Computed values

PBEsol gives a (100)-oriented surface of potassium gadolinium palladium oxide (KGdPdO3) (No. 12) (18.8 Å thin film) a largest spin moment on one atom of 6.840 μB. PBEsol predicts that the (001) surface of PuSi (Pnma) (8.4 Å film) (remark: doubtful: the result may have an error that comes from the set-up or the analysis) has a largest spin moment on one atom of 5.136 μB. HSE06 predicts that Eu2PBr(10-10) surface (No. 166) (6.1 Å thin film) has a largest spin moment on one atom of 6.931 μB. PBEsol+U gives LaCrCl5F (No. 107) a largest spin moment on one atom of 2.935 μB. LDA predicts that MnSbS2Cl (No. 62) (remark: not the ground state) has a largest spin moment on one atom of 4.708 μB. PBEsol+SOC gives a (100)-oriented surface of copper niobium oxide (CuNb2O6) (No. 2) (3.6 Å thin film) (remark: not the ground state) a largest spin moment on one atom of 0.574 μB and a largest orbital moment on one atom, in size of 0.099 μB. HSE06 predicts that lanthanum molybdenum oxide (LaMoO4) (No. 15) has a largest spin moment on one atom of 0.554 μB. optB88-vdW gives MgScCrS4 (Imma) a largest spin moment on one atom of 3.020 μB. HSEsol predicts that AmOCl(100) surface (No. 129) (9.9 Å thin film) has a largest spin moment on one atom of 5.389 μB. r2SCAN+rVV10 predicts that nickel oxide (Ni5O8) (No. 12) (remark: not the ground state) has a largest spin moment on one atom of 1.560 μB. TASK gives cobalt platinum fluoride (CoPtF6) (No. 163) a largest spin moment on one atom of 2.831 μB. WC predicts that rubidium manganese iodide (Rb2MnI6) (No. 225) has a largest spin moment on one atom of 3.189 μB. r2SCAN gives a (10-10)-oriented surface of CoPt5 intermetallic (No. 189) (16.4 Å thin film) a largest spin moment on one atom of 2.377 μB. HISS gives a (100)-oriented surface of strontium cobalt platinum oxide (Sr2CoPtO6) (No. 87) (7.9 Å thin film) a largest spin moment on one atom of 2.792 μB. SCAN+rVV10 gives HfCrFeAl intermetallic (No. 216) (remark: doubtful) a largest spin moment on one atom of 3.481 μB. HSE12s predicts that barium scandium vanadium oxide (BaScV2O8) (No. 164) has a largest spin moment on one atom of 0.205 μB. mBEEF predicts that InMnVF6 (P312) has a largest spin moment on one atom of 4.629 μB. PBEsol gives MnAgCuAl intermetallic (No. 216) a largest spin moment on one atom of 3.533 μB, a magnetocrystalline anisotropy (positive for an easy axis) of 0.000 meV/atom, a magnetocrystalline anisotropy per volume (positive for an easy axis) of 0.000 MJ/m³ and an orbital moment of the most magnetic element of 0.003 μB. HSE06 gives a sheet of CoC4N2H4Cl2 (Cmmm) (3 layers) a largest spin moment on one atom of 2.667 μB. HSE12 gives Fe3S4 (P63/m) a largest spin moment on one atom of 3.909 μB. Measurements on Fe3S4 (Fd-3m) find an ordered moment of 3.25 μB (for Fe, 10 K, neutron powder diffraction). HISS predicts that double perovskite Sr2CeIrO6(010) surface (5.8 Å thin film) has a largest spin moment on one atom of 0.470 μB. r2SCAN gives RbNiC2N2Br (No. 139) a largest spin moment on one atom of 1.616 μB. r2SCAN+rVV10 predicts that BaFeO6I (No. 149) (remark: not the ground state) has a largest spin moment on one atom of 4.050 μB. r2SCAN gives a (110) film of Cs2CrF6 (about 13 Å thick, with Cl for the outermost F) a largest spin moment on one atom of 1.764 μB. optB88-vdW predicts that a (100)-oriented surface of potassium iron silver fluoride (KFeAgF6) (No. 5) (5.9 Å thin film) has a largest spin moment on one atom of 3.984 μB. mTASK predicts that neutral interstitial K (K_i) in Rb2K2OBr2 (No. 139) (35-atom simulation cell) has a largest spin moment on one atom of 0.013 μB. SCAN predicts that Sr2VInAl2S8 (No. 111) has a largest spin moment on one atom of 1.880 μB. PBEsol predicts that M-type GdTaO4 has a largest spin moment on one atom of 6.805 μB. mBEEF predicts that Ni4B4ClF19 (No. 5) (remark: not the ground state) has a largest spin moment on one atom of 1.806 μB. AK13 gives scandium indium chromium oxide (ScIn2CrO6) (No. 146) a largest spin moment on one atom of 2.943 μB. PBEsol gives a C atom occupying an O lattice site (C_O) in ceria (CeO2) (x_C = 3.85%) (remark: doubtful) a largest spin moment on one atom of 1.024 μB. BEEF-vdW gives a (110)-oriented surface of VRuIrGa intermetallic (No. 216) (4.2 Å thin film) (remark: doubtful) a largest spin moment on one atom of 0.000 μB.